Simulation summary

Task: estimate the evGW@r2SCAN result for Ga3BP4 in R3m.
Answer: theoretical smallest valence-to-conduction band gap at the same k-point 1.786 eV

Task: estimate the HISS result for triclinic MgGaAlSeSTe2 in P1 (+0.5% biaxial strain in the (010) plane).
Answer: theoretical smallest valence-to-conduction band gap at the same k-point 3.151 eV

Task: estimate the HSE06+D3(BJ) result for trigonal SiO2 in P-3m1.
Answer: theoretical smallest valence-to-conduction band gap at the same k-point 8.905 eV
Experimentally, SiO2 (P42/mnm) has an optical gap of 8.75 eV (single crystal, 290 K, optical absorption threshold).

Q: What does PBEsol give for GaAl3Sb4 in R3m?
A: The theoretical smallest valence-to-conduction band gap at the same k-point is 0.577 eV.